Calculated properties

1. MgGeN2 (P3m1), +1% biaxial strain in the (0001) plane: PBE0 computed band gap 2.03 eV [experiment: MgGeN2 (Pna21): band gap 4.28 eV (film, optical transmittance)]
2. pseudobrookite magnesium dititanate: r²SCAN computed band gap 3.30 eV [experiment: band gap 3.6 eV (298 K)]
3. VMoAs2 (P-6m2): TPSS computed band gap 0.00 eV
4. PbAl2ZrO6 (P4/mmm), at 12 GPa: PBE computed band gap 1.79 eV
5. In₄TeSeS₂, atomically thin sheet, εyy = +2%, other strain components zero, y in-plane and ⊥ shortest lattice vector: PBEsol computed band gap 1.29 eV
6. rhombohedral bismuth, at a pressure of 1.5 GPa: LDA computed band gap 0.00 eV [experiment: Bi (R-3m) at ambient pressure: smallest direct gap 0.01 eV (0 K, L-point gap of a semimetal, indirect band overlap)]
7. InGa₃PAs₃ (Pm, No. 6), -0.75% uniaxial deformation along [010]: PBE0@PBE computed band gap 1.61 eV
8. cadmium sulfide (CdS) (P6₃mc, No. 186): HSE06@PBE computed band gap 2.05 eV [experiment: CdS (zincblende, F-43m): band gap 2.4 eV (300 K, direct)]